When InGa3Se3S (space group P3m1) (+4.5% uniaxial strain along [1-100], other dimensions held) is calculated with PBE+D3(BJ), the calculated E_gap is 0.28 eV. When LaGaO3 (space group Pm-3m, #221) (P = 4 GPa) is calculated with GW (G0W0 from PBE), the calculated E_gap is 4.59 eV. In the lab, LaGaO3 (Pnma) at ambient pressure shows a band gap of 4.4 eV. We ran HSE06@PBE on Al2O3 (space group R3m, #160) and found that its calculated E_gap is 5.92 eV. As measured, Al2O3 (phase not stated) has a band gap of 8.85 eV (perpendicular orientation). We ran HSE06 on MgSiN2 (space group R3m, #160) and found that its calculated E_gap is 2.72 eV. In experiments on MgSiN2 (Pna21), the band gap is 5.6 eV (X-ray emission and absorption).